{"formula": "potassium sodium lanthanum iodide (KNa2LaI6)", "sg": "R3, rhombohedral", "case": "+1.5% biaxial strain in the (0001) plane", "xc": "TASK", "computed band gap [eV]": 4.00}
{"formula": "intermetallic KMgBi", "sg": "P4/nmm, tetragonal", "xc": "DFT-HSE06", "computed band gap [eV]": 0.97, "expt.": "band gap = 0.02 eV (single crystal, 5.2 K, scanning tunnelling spectroscopy)"}
{"formula": "ordered Hf2Nb2In0.5Ga0.5", "sg": "Cmmm, orthorhombic", "xc": "DFT-HSE06", "computed band gap [eV]": 0.00}
{"formula": "GaAl2B2Sb5", "sg": "Imm2, orthorhombic", "xc": "DFT-HSE06", "computed band gap [eV]": 0.62}
{"formula": "SrCuSeF", "sg": "P4/nmm, tetragonal", "case": "on the lattice of SrCuSF", "xc": "DFT (LDA)", "computed band gap [eV]": 1.79, "expt.": "SrCuSeF (P4/nmm): band gap = 2.8 eV (film, UV-vis-NIR optical transmission)"}
{"formula": "intermetallic BaIr2Cu", "sg": "Cm, monoclinic", "xc": "HISS", "computed band gap [eV]": 0.00}
{"formula": "h-boron nitride", "sg": "P63/mmc, hexagonal", "xc": "DD-RSH-CAM", "computed band gap [eV]": 6.80, "expt.": "band gap = 6.4 eV (hexagonal, approximate)"}
{"formula": "TiAu4Al", "sg": "Cmmm", "xc": "optB86b-vdW", "computed band gap [eV]": 0.00}